First-principles data

- Sr₃Cu₂Sc₂O₅S₂ in I4/mmm: RPBE unit cell dimension a 4.128 angstrom, unit cell dimension c 26.652 angstrom [lab value: a = 4.076, c = 25.985 Å (diffraction)]